DFT results

Compound	Space group	Case	Method	Remark	Result	lab value
Gd2S3-type yttrium sesquioxide	-	-	r2SCAN meta-GGA	-	cell volume per atom 12.8 Å3/atom	Y2O3 (Ia-3): volume 14.87 Å³/atom (diffraction)
InGaSe3	P61	-	HSE06 hybrid DFT	-	theoretical direct band gap 2.32 eV	-
CuGePS	R3m	-	HSE06 hybrid DFT	-	theoretical direct band gap 0.68 eV; theoretical energy gap including spin-orbit interaction 0.62 eV	-
pavonite (AgBi<sub>3</sub>S<sub>5</sub>)	-	(001) surface	r2SCAN meta-GGA	-	surface energy 0.35 J/m²	-
Ba<sub>3</sub>(BO<sub>3</sub>)As	P6<sub>3</sub>/mmc	-	HSE06 hybrid DFT	-	theoretical direct band gap 2.47 eV	-
Ca<sub>4</sub>Zr<sub>4</sub>Ge<sub>7</sub>BO<sub>28</sub>	P1	-	r2SCAN meta-GGA	the magnetic order is undecided	highest magnetic moment on any atom 0.54 μB; μ_0M_s 0.02 T; E(lowest non-FM order) − E(FM) 0.0 meV per magnetic atom	-
silicon(IV) oxide	Cm	Ga<sub>Si</sub>	the study of a defect (r2SCAN, against HSE06's band edges, with one trapped carrier's self-interaction removed)	-	energy of formation of the defect with the Fermi energy at the gap centre, in the growth limit that favours it 1.28 eV	-
Na<sub>24</sub>Er<sub>7</sub>InBr<sub>48</sub>	P-1	-	r2SCAN+rVV10	-	theoretical density 4.17 g/cm^3; formation energy with respect to competing phases 9 meV per atom	-
(0001) As<sub>2</sub>Te<sub>2</sub>Se surface	R-3m	-	r2SCAN+rVV10	-	surface energy 0.18 J/m²	-
wurtz-stannite Ag<sub>2</sub>CdGeS<sub>4</sub>	-	-	r2SCANh	-	theoretical E<sub>g</sub> 1.74 eV	Ag2CdGeS4 (orthorhombic): band gap 2.32 eV
Ca<sub>2</sub>PF	R-3m	-	r2SCAN meta-GGA	-	theoretical density 2.59 g/cm^3; formation energy with respect to competing phases 214 meV per atom; E<sub>coh</sub> 4.33 eV/atom	-
Nb<sub>4</sub>C<sub>2</sub>P	Cmcm	-	r2SCAN meta-GGA	-	cell volume per atom 13.4 Å3/atom	-
magnesium tetraboride	Pnma	-	r2SCAN+rVV10	-	cell volume per atom 8.8 Å3/atom	volume 9.04 Å³/atom (diffraction)
(111) sodium tetracyanidoborate surface	Fd-3m	-	r2SCAN meta-GGA	-	valence band maximum below the vacuum level 8.58 eV	-
Ti<sub>5</sub>Sn<sub>3</sub>	P6<sub>3</sub>/mcm	-	r2SCAN meta-GGA	-	bulk modulus B<sub>0</sub> 114 GPa	-
La<sub>3</sub>Ag<sub>3</sub>As<sub>4</sub>	I-43d	-	HSE06 hybrid DFT	-	theoretical E<sub>g</sub> 1.26 eV	-
(201) CeNiRu<sub>2</sub>B<sub>2</sub> surface	Cmmm	-	r2SCAN meta-GGA	on (201), with the saddle 0.60 eV below the gas	energy barrier for dissociating gaseous H<sub>2</sub>O on the surface (r²SCAN) 0.00 eV	-
YZnAl	P63/mmc	(0001) surface	r2SCAN meta-GGA	-	surface energy 1.34 J/m²	-
(10-14) ilmenite-type zinc metatitanate surface	-	against: water	r2SCAN+rVV10	-	semilocal IP 7.53 eV; EA (semi-local DFT) 4.06 eV	-
(101) Fe<sub>4</sub>GaAl<sub>3</sub> surface	I4/mmm	-	r2SCAN meta-GGA	-	surface energy 1.68 J/m²	-
Nb<sub>2</sub>Te<sub>3</sub>	C2/m	F<sub>i</sub>	r2SCAN meta-GGA	-	binding energy E<sub>b</sub> of one inserted F atom 3.06 eV; ΔV<sub>rel</sub>(F_i) 68.9 Å^3; difference in total cell magnetic moment (with minus without one interstitial F atom) -1.49 μB	-
(100) Na<sub>7</sub>Al<sub>2</sub>Sb<sub>5</sub> surface	P2<sub>1</sub>/m	-	r2SCAN meta-GGA	on (100), next to Na and Sb	energy barrier for dissociating gaseous H<sub>2</sub> on the surface (r²SCAN) 0.63 eV; E<sub>TS</sub>(H<sub>2</sub> dissociation, r²SCAN) 0.63 eV; final-state energy for H<sub>2</sub> dissociation onto adjacent sites (r2SCAN) 0.47 eV	-
FeIr<sub>7</sub>	Fm-3m	-	r2SCAN meta-GGA	-	bulk modulus B<sub>0</sub> 345 GPa	-
(10-13) MoCoP<sub>2</sub> surface	P6<sub>3</sub>/mmc	NM calculation	r2SCAN meta-GGA	-	work function 4.90 eV	-
CoNi<sub>7</sub>Si<sub>8</sub>	Pm	-	r2SCAN meta-GGA	-	mean formation energy of a set of vacancies 1.43 eV	-
Zr<sub>2</sub>As<sub>3</sub>Se	P4/nmm	-	r2SCAN meta-GGA	-	theoretical density 6.88 g/cm^3; formation energy with respect to competing phases 48 meV per atom; E<sub>coh</sub> 4.82 eV/atom; density of states at the Fermi level 0.32 per eV per atom	-
Ba<sub>2</sub>InAlO<sub>5</sub>	P6<sub>3</sub>/mmc	-	HSE06 hybrid DFT	-	theoretical E<sub>g</sub> 3.43 eV	-
Sc3TiO	Pm-3m	(111) surface	r2SCAN+rVV10	-	work function 3.87 eV	-
Sc5Bi4Te	I4/m	-	DFT (PBEsol)	-	theoretical density 7.64 g/cm^3; formation energy with respect to competing phases 5 meV per atom; density of states at the Fermi level 0.31 per eV per atom	-
ZrTaS<sub>4</sub>	P2/m	scheme: MBD-FI, parts: layers	the tool for HSE06 with many-body dispersion	-	HSE06 exfoliation energy without dispersion correction -2.5 meV/Å^2	-
La<sub>15</sub>ScSi<sub>24</sub>O<sub>72</sub>	P1	-	r2SCAN meta-GGA	-	net magnetization 0.00 μB/atom	-
(001) Ba<sub>2</sub>NbO<sub>4</sub> surface	I4/mmm	-	r2SCAN meta-GGA	on (001), next to Ba and O	energy barrier for dissociating gaseous H<sub>2</sub> on the surface (r²SCAN) 0.254 eV; E<sub>TS</sub>(H<sub>2</sub> dissociation, r²SCAN) 0.25 eV	-